First-principles data

BaEr2ZnO5 [Pnma, No. 62] was studied in r²SCAN+rVV10, where its atomic volume equals 13.3 A^3/atom. Measurements on it find a volume of 13.72 Å³/atom (diffraction).

Within DFT-HSE06, defect chalcopyrite ZnGa2Se4 [I-4] is found to have an enthalpy of formation of -0.77 eV atom⁻¹.

geikielite (MgTiO3) [R-3, No. 148] was studied in SCAN, where its isotropic shear modulus equals 97.3 GPa, its polycrystalline Young's modulus E equals 248 GPa, its Poisson's ratio of a randomly oriented polycrystal equals 0.274, its C11 equals 351 GPa, its C12 equals 148 GPa and its C13 equals 94.8 GPa.

AuTeI [P21/c] was studied in r²SCAN, corrected for spin-orbit coupling, where its enthalpy of formation equals -0.16 eV atom⁻¹.

Within r²SCAN+D3, monoclinic CrCl3 (remark: D3 may have made this false) is found to have an atomic volume of 22.2 A^3/atom. Experimentally, CrCl3 (P3212) has a volume of 22.60 Å³/atom (diffraction).

Mn2Al3Si3O11(OH)3 [P21/m] was studied in PBE0, where its atomic volume equals 9.1 A^3/atom. When it is measured, the volume is 9.33 Å³/atom (diffraction).

GdFe3(BO3)4 [R32] was studied in DFT-HSE06, where its spin moment at the Gd site equals 6.91 μ_B and its spin moment at the Fe site equals 4.07 μ_B.

Within B3LYP, Re2C [P63/mmc, No. 194] is found to have an enthalpy of formation of -0.03 eV atom⁻¹.

ZnSO4·7H2O [P212121, No. 19] was studied in vdW-DF-cx, where its computed smallest valence-to-conduction band separation at the same k-point equals 5.05 eV.

Within PBE0, In4(P2S6)3 [P21/c, No. 14] is found to have a unit-cell parameter a of 7.605 Å, a length of lattice vector b of 10.593 Å, a unit-cell parameter c of 18.379 Å and an angle between the a and c axes of 105.82 °.

normal spinel MgAl2O4 was studied in PET-OMat (a learned potential that was trained on PBE), at its own relaxed structure and not DFT's, where its enthalpy of formation equals -2.97 eV atom⁻¹. Measurements on it find a formation enthalpy of -2300.3 kJ/mol (spinel, 298 K, internally consistent dataset, optimised value).

Within PBE0, galena (PbS) [Fm-3m] (on the r2SCAN+rVV10 structure) is found to have a computed band-gap energy of 1.31 eV. In experiments on PbS (Fm-3m), the band gap is 0.41 eV (cubic, 298 K).

Within DFT-PBE, ScCo2 [Fd-3m] is found to have an atomic volume of 13.7 A^3/atom. As measured, ScCo2 (Fd-3m) has a volume of 13.63 Å³/atom (diffraction).

Ca2MgSi2O7 [P-421m] was studied in DFT-HSE06, where its low-frequency dielectric constant equals 11.5. Experimentally, it has a static permittivity of 11.83 (in the basal plane, two-terminal capacitance at 1 MHz).

Within HSE06+D3, tetragonal CsO2 [I4/mmm, No. 139] (remark: in its own antiferromagnetic order) is found to have a net magnetization of 0.00 μB per atom.

FeSb2O4 [P42/mbc] was studied in revTPSS (remark: in its own antiferromagnetic order), where its net magnetization equals 0.00 μB per atom.

BiTeCl [P63mc] was studied in BEEF-vdW, where its unit-cell parameter a equals 4.341 Å and its unit-cell parameter c equals 13.601 Å. In the lab, it shows a = 4.241 Å.

LBO (LiB3O5) (based on the r2SCAN crystal structure) was studied in mTASK, where its computed band-gap energy equals 9.56 eV. As measured, it has a band gap of 7.78 eV (298 K, direct).

Within HSE06+D3, rhombohedral LaAlO3 is found to have a computed smallest valence-to-conduction band separation at the same k-point of 5.45 eV. Experimentally, it has a band gap of 5.6 eV (perovskite).

CdI2-type MgI2 was studied in DFT-PBEsol, where its computed band-gap energy equals 3.51 eV.

Y5Sn3 [P63/mcm, No. 193] was studied in B3LYP, where its net magnetization equals 0.00 μB per atom.

Within PBE+D3, bertrandite (Be4Si2O7(OH)2) is found to have an enthalpy of formation of -2.48 eV atom⁻¹.

Within DFT-PBE, LiNb3O8 [P21/c] is found to have a unit-cell parameter a of 7.584 Å, a length of lattice vector b of 5.065 Å, a unit-cell parameter c of 15.488 Å and an angle between the a and c axes of 106.97 °. In experiments on LiNb3O8 (P21/c), a = 7.456 Å (powder X-ray diffraction, on the paper's own axes).

Within DFT-HSE06, vuorelainenite (MnV2O4) is found to have an atomic volume of 11.0 A^3/atom. In experiments on it, the volume is 11.04 Å³/atom (diffraction).

CaB6 [Pm-3m] was studied in DFT-r2SCAN, where its enthalpy of formation equals -0.48 eV atom⁻¹. In the lab, it shows a formation enthalpy of -28.6 kcal/mol (298 K).

Mg2Pb [Fm-3m, No. 225] was studied in HSEsol, where its characteristic Debye temperature Θ equals 271 K. Experiment gives Mg2Pb (Fm-3m) a Debye temperature of 274 K.

Within revPBE+D3, hcp Cd [P63/mmc] is found to have a C33 of 62.5 GPa, a C44 of 19.9 GPa and a C66 of 31.1 GPa. In the lab, it shows a C33 of 50.85 GPa (hexagonal, single crystal, 300 K), a C44 of 18.5 GPa (hexagonal, single crystal, 293 K, ultrasonic) and a C66 of 36.5 GPa (hexagonal, single crystal).

BaLa2ZnO5 [I4/mcm, No. 140] was studied in r²SCANh, where its enthalpy of formation equals -3.09 eV atom⁻¹.

Within DFT-r2SCAN, CaAlSiN3 [Cc, No. 9] is found to have an energy of cohesion of 5.64 eV atom⁻¹.

LuCd4O(BO3)3 [Cm] was studied in vdW-DF-cx, where its atomic volume equals 11.7 A^3/atom. Measurements on it find a volume of 11.77 Å³/atom (293 K, diffraction).

Within HSE06+D3, KFeO2 [Pbca, No. 61] is found to have a unit-cell parameter a of 5.543 Å, a length of lattice vector b of 11.118 Å and a unit-cell parameter c of 15.783 Å. In the lab, it shows a = 5.6, b = 11.26, c = 15.941 Å (320 K, neutron powder diffraction, on the paper's own axes).

Within DFT-PBE, cubic Gd2O3 is found to have an enthalpy of formation of -3.46 eV atom⁻¹. Experiment gives Gd2O3 (Ia-3) a formation enthalpy of -434 kcal/mol (298 K).